Computed values

At the r²SCANh level, ZrSnS3 (space group Pnma) shows a highest Γ phonon frequency (with NAC) of 341 cm^-1.

According to HSE06, brunogeierite (Fe2GeO4) has a ΔHf of -1.7 eV per atom.

According to BLYP, CrBr3 (space group R-3) (remark: it relaxed far from the starting structure) has an average volume per atom of 53 Å3/atom. Measurements on it find a volume of 25.74 Å³/atom (diffraction).

At the r²SCAN+rVV10, corrected for spin-orbit coupling level, Nb2CuTl3Se12 (space group P2_1/c) shows a calculated Eg of 1.1 eV.

According to optB86b-vdW, C15 Ru2La (space group Fd-3m) has a lattice parameter a of 7.657 angstrom. Experimentally, it has a = 7.702 Å (cubic Laves phase, MgCu2 type).

At the MS2 level, almandine (Al2Fe3Si3O12) (remark: in its own antiferromagnetic order) shows a total magnetic moment per atom of 0.0 Bohr magnetons per atom.

At the HSEsol level, FeNbSb (space group F-43m) shows a calculated direct band gap of 2.19 eV.

At the r²SCAN+D3 level, columbite Nb2CoO6 shows a m_spin(Co) of 2.55 μ_B.